First-principles data

We ran DFT-PBEsol on Al₃Ag₂Co (P3m1) (collinear AFM, moments changing sign from one (0001) plane to the next) and found that its theoretical density is 6.560 g/cc and its average nearest-neighbor distance is 2.629 Å. We ran optB88-vdW on Ni₂Pd₃PtSi₃ (Amm2) (under uniaxial strain of +1% in the [001] direction) and found that its density of states N(E) averaged over approximately E_F ± 0.2 eV is 0.212 states/eV per atom. When TiHf2TaSi4 (Pmmm) is calculated with DFT-PBEsol, the density of states N(E) averaged over approximately E_F ± 0.2 eV is 0.528 states/eV per atom. When WZ indium phosphide is calculated with DFT-HSE06, the calculated band gap is 1.45 eV. When InP (P63mc) is measured, the band gap is 1.42 eV (nanostructure, 300 K, photoluminescence). We ran r2SCAN+rVV10 on PtHfS₂Se₂ (P3̄m1) and found that its cell volume per atom is 22.4 Å^3/atom. We ran PBE+U on NiMgNaF₆ (P3̄1c) and found that its maximum site-projected spin moment is 2.330 Bohr magnetons. We ran DFT-r2SCAN on perovskite gadolinium scandate (under uniaxial strain of -0.8% in the [010] direction) and found that its m_h* (harmonic average over directions) is 1.007 m_e and its maximum site-projected spin moment is 6.754 Bohr magnetons. We ran DFT-PBE on SnMg₂GeO₆ (R3) (ε_biax = +1% in the (0001) plane) and found that its lattice constant a is 5.232 Å, its cell parameter along the c axis is 13.94 Å, its theoretical density is 5.066 g/cc, its average nearest-neighbor distance is 1.987 Å, its distance from magnesium to the closest atom in its first coordination shell is 2.047 Å and its d_max from Mg to its first coordination shell is 2.259 Å. We ran PET-OMAD-S (machine-learned potential) on PdPtSbPb (P3m1) and found that its second-order elastic constant C44 is 38.77 GPa, its VRH Poisson's ratio is 0.375, its polycrystalline longitudinal sound velocity is 3.470 km/s, its speed of sound (shear waves, polycrystal) is 1.554 km/s and its Debye temperature derived from elastic moduli is 189.2 K. We ran DFT (LDA) on ordered MoS₀.₅Se₁.₅ (P3̄m1) (ε_biax = +1.5% in the (0001) plane) and found that its m_h* (harmonic average over directions) is 0.885 m_e, its strain energy E_s is 6.377 meV per atom and its avg. in-plane stress (+ = tension) is 3.524 GPa. When GeSi₂O₆ (C2) (ε_biax = -2.25% in the (100) plane) is calculated with DFT-PBE, the lattice constant a is 8.930 Å, the b is 4.887 Å, the cell parameter along the c axis is 5.460 Å, the theoretical density is 3.133 g/cc, the average nearest-neighbor distance is 1.654 Å and the distance from silicon to the closest atom in its first coordination shell is 1.637 Å. When NiPdGeSi (Pmc2₁) is calculated with DFT (LDA), the density of states N(E) averaged over approximately E_F ± 0.2 eV is 0.246 states/eV per atom. When bismuth tellurochloride (P6₃mc) (+1.5% strain along [0001], no Poisson relaxation) is calculated with rVV10, the calculated band gap is 1.04 eV. As measured, unstrained BiTeCl (polar hexagonal layered, P63mc) has a band gap of 0.7 eV (optical spectroscopy). When vanadium nitride (P6₃/mmc) (-3% biaxial (0001) strain at constant perpendicular cell length) is calculated with PET-OMat-S (machine-learned potential), the lowest optical-branch frequency at the BZ center (negative for an imaginary mode) is 257.1 cm^-1. When HfTiCN (P3m1) is calculated with DFT-PBE, the density of states N(E) averaged over approximately E_F ± 0.2 eV is 0.394 states/eV per atom, the mean carrier speed at the Fermi energy is 4.043 10⁵ m/s, the direction-averaged ω_p is 4.207 eV, the ħω_p,ab is 3.547 eV, the ω_p ∥ c is 5.285 eV and the bulk resistivity × MFP, directional mean is 12.79 10⁻¹⁶ Ω m². When Hg₂CdSe₃ (P3m1) is calculated with DFT-PBE, the cell volume per atom is 30.4 Å^3/atom. We ran DFT-PBE on PtCo₂RuSi₈ (R3m) (ε_biax = -1% in the (0001) plane) and found that its lattice constant a is 3.821 Å, its cell parameter along the c axis is 40.19 Å, its theoretical density is 6.261 g/cc, its average nearest-neighbor distance is 2.338 Å, its distance from cobalt to the closest atom in its first coordination shell is 2.245 Å and its d_max from Co to its first coordination shell is 2.350 Å. We ran PBE+D3(BJ) on 1T-hafnium disulfide (P3̄m1) (+1.6% biaxial (0001) strain at constant perpendicular cell length) and found that its calculated band gap is 0.98 eV. Measurements on unstrained HfS2 (P-3m1) find a band gap of 1.9 eV. When Ta₂AgLiO₆ (R32) (ε_biax = -1.5% in the (0001) plane) is calculated with DFT-PBEsol, the strain perpendicular to the (0001) plane is 1.414 %. When TiNdO₂S (P4/mmm) is calculated with DFT-PBE, the formation energy from the elements is -2.54 eV atom⁻¹. When L10 PtCo (P4/mmm) (collinear AFM, moments changing sign from one (001) plane to the next) is calculated with rSCAN (remark: doubtful: it includes the strain energy of another functional's geometry), the energy relative to the ferromagnetically initialized state is 26.72 meV per Co atom. When ordered Hf₀.₂₅Ti₀.₇₅N (C2/m) (ε_biax = +2.4% in the (100) plane) is calculated with DFT-PBE, the calculated band gap is 0.00 eV. We ran WC on SrAg2ZrSn2 (R3m) (+0.8% biaxial strain in the (0001) plane) and found that its density of states N(E) averaged over approximately E_F ± 0.2 eV is 0.195 states/eV per atom. When Nb₃TaAs₂P₂ (Cm) is calculated with r2SCAN+rVV10 (remark: doubtful: it includes the strain energy of another functional's geometry), the formation energy from the elements is -0.94 eV atom⁻¹. When In₄O₄SeS (P6̄m2) (ε_biax = -1% in the (0001) plane) is calculated with DFT-PBEsol, the strain energy E_s is 2.103 meV per atom and the avg. in-plane stress (+ = tension) is -2.019 GPa. When InBNP (Amm2) is calculated with rVV10, the density of states N(E) averaged over approximately E_F ± 0.4 eV is 0.264 states/eV per atom. When Pt₃Ru₇ (Amm2) (under uniaxial strain of +2.4% in the [001] direction) is calculated with PET-MAD-S 1.6 (machine-learned potential), the strain energy E_s is 8.115 meV per atom and the longitudinal stress in uniaxial tension (+) or compression (−) is 7.809 GPa. When HfSiC₂ (R3m) (ε_biax = -1.5% in the (0001) plane) is calculated with SevenNet-l3i5+D3(BJ) (machine-learned potential), the cell volume per atom is 12.8 Å^3/atom. We ran PBE+D3(BJ) on SnTiSe₄ (P3m1) and found that its formation energy from the elements is -0.69 eV atom⁻¹. When GaPtMn₂ (Pmmm) (under uniaxial strain of +2% in the [010] direction) is calculated with TPSS, the magnetic moment is 0.00 Bohr magnetons per atom. We ran DFT-PBEsol on Mn₂LaGe₂ (I4/mmm) (collinear AFM, moments changing sign from one (100) plane to the next) and found that its calculated band gap is 0.00 eV. We ran rev-vdW-DF2 on Ge₂SbGaTe₅ (P3m1) (ε_biax = +1.6% in the (0001) plane) (remark: doubtful) and found that its density of states N(E) averaged over approximately E_F ± 0.2 eV is 0.255 states/eV per atom.